Simulation summary

Formula & Space group & Theory & Calculated band-gap energy [eV] & measured \\
\hline
K2SrF4 & No. 55 & HSE & 8.09 & - \\
SrNb2O6 (strontium metaniobate) & No. 15 & G0W0 with spin-orbit coupling & 4.98 & SrNb2O6 (P21/c): band gap 4.18 eV (powder, UV-vis diffuse reflectance absorption edge) \\